Calculations on a sheet of WSSe (Pmma) (4 layers) with DFT (PBEsol) yield a calculated E_gap of 1.03 eV. As measured, WSSe (P3m1) has an optical gap of 1.9 eV (film, 1 layer, 0 K, photoluminescence).

With r2SCAN+D3(BJ)-ATM, we obtain for InGa3Al2P6 (C2) a calculated E_gap of 1.86 eV.